DFT results

## NaYbS₂ (R3̄m)
DFT (r2SCAN) results
cell parameter a: 3.946 angstrom
unit-cell parameter c: 19.457 angstrom
expt.: a = 3.901, c = 19.736 Å (diffraction)

## antifluorite Li₂S
DFT (r2SCAN) results
cell parameter a: 5.697 angstrom
expt.: a = 5.708 Å (antifluorite)

## Mg₇Si₄O₁₄(OH)₂ (C2)
vdW-DF-cx results
cell parameter a: 10.251 angstrom
lattice constant b: 11.655 angstrom
unit-cell parameter c: 5.694 angstrom
unit-cell angle β: 126.52 °

## YNiAl (P6̄2m)
DFT-PBE results
cell parameter a: 6.955 angstrom
unit-cell parameter c: 3.929 angstrom
expt.: a = 7.04, c = 3.84 Å (ZrNiAl type)

## Na₂CdGe₂S₆ (Cc)
DFT (r2SCAN) results
cell parameter a: 7.348 angstrom
lattice constant b: 12.710 angstrom
unit-cell parameter c: 11.671 angstrom
unit-cell angle β: 98.78 °

## Sr₂Bi₂O₅ (Pnma)
RPBE results
remark: it relaxed far from the starting structure
cell parameter a: 18.920 angstrom
lattice constant b: 6.200 angstrom
unit-cell parameter c: 7.876 angstrom
expt.: a = 14.307 Å (powder XRD, on the paper's own axes)

## cubic double perovskite Sr₂AlNbO₆
B3LYP results
cell parameter a: 7.836 angstrom
expt.: a = 7.779 Å (295 K, X-ray powder diffraction)

## t-Te
DFT (LDA) results
cell parameter a: 4.275 angstrom
unit-cell parameter c: 5.926 angstrom
expt.: a = 4.45, c = 5.91 Å (298 K)

## RbFeMo₂O₈ (P3̄m1)
r2SCANh results
cell parameter a: 5.685 angstrom
unit-cell parameter c: 7.461 angstrom
expt.: a = 5.69, c = 7.48 Å

## ilmenite NaBiO₃
r2SCANh results
cell parameter a: 5.558 angstrom
unit-cell parameter c: 15.872 angstrom
expt.: a = 5.567, c = 15.989 Å (ilmenite, powder neutron diffraction)

## LaAl (Cmcm)
MS2 results
cell parameter a: 9.411 angstrom
lattice constant b: 7.714 angstrom
unit-cell parameter c: 5.719 angstrom

## L21 Ni₂NbAl
rev-vdW-DF2 results
cell parameter a: 5.964 angstrom
expt.: a = 5.97 Å